First-principles data

crystal, symmetry, functional, result, lab value
Ba1 Mn2 O6 Tb1, P2₁/c, r²SCAN+U, V/N 11.6 A^3/atom, -
Bi1 F7 Pt1, P2₁/c, r2SCAN, bismuth 6s occupation number per atom 1.9; VBM-referenced center of mass of the occupied Bi 6s partial DOS -7.61 eV; bismuth 6p occupation number per atom 0.9; VBM-referenced center of mass of the occupied Bi 6p partial DOS -4.94 eV; platinum 5d occupation number per atom 7.4; VBM-referenced center of mass of the occupied Pt 5d partial DOS -3.08 eV, -
cubic Laves phase EuPt₂, -, r2SCAN, Eu atomic magnetic moment μ(Eu) 6.82 μB; Pt atomic magnetic moment μ(Pt) -0.04 μB, "ordered moment = 7 μB (single crystal, for Eu, magnetization)"
Ca1 Cu1 Ge2 O6, C2/c, r²SCAN shifted to the HSE06 gap, "photon energy hν at the 1 per micron onset of direct absorption 3.80 eV; calculated absorption edge offset above E_g 0.23 eV; photon energy hν at the 10 per micron onset of direct absorption 3.86 eV; direct absorption coefficient at 589 nm 0.00 per μm; ideal solar cell efficiency η (thickness L = 0.5 μm, direct absorption) 0.2 %", -
Ga1 La2 Rh4 Sn3, P4̄m2, r2SCAN, V_zz(La) 3.31 ×10²¹ V/m²; EFG asymmetry parameter η at the La site 0.31; magnitude of e²qQ/h at the La site 16.5 MHz; maximum lanthanum nuclear quadrupole resonance (NQR) frequency 3.50 MHz; V_zz(Ga) -1.35 ×10²¹ V/m²; EFG asymmetry parameter η at the Ga site 0.00, -
K₂Mn(SeO₄)₂·2H₂O, P1̄, r²SCAN+U, net magnetization 0.00 Bohr magnetons per atom, -
As1 Ba5 Ge2, I4/mcm, r2SCAN, bulk modulus B 28 GPa, -
Ca2 Mo1 O6 Ta1, P2₁/c, r²SCAN+U, largest sphere-integrated spin magnetisation 1.70 μB; avg. spin splitting (VBM − 1 eV to VBM) 0.021 eV; avg. spin splitting (CBM to CBM + 1 eV) 0.031 eV; total energy of the lowest non-AM ordering minus that of the lowest AM ordering -0.9 meV per magnetic atom, -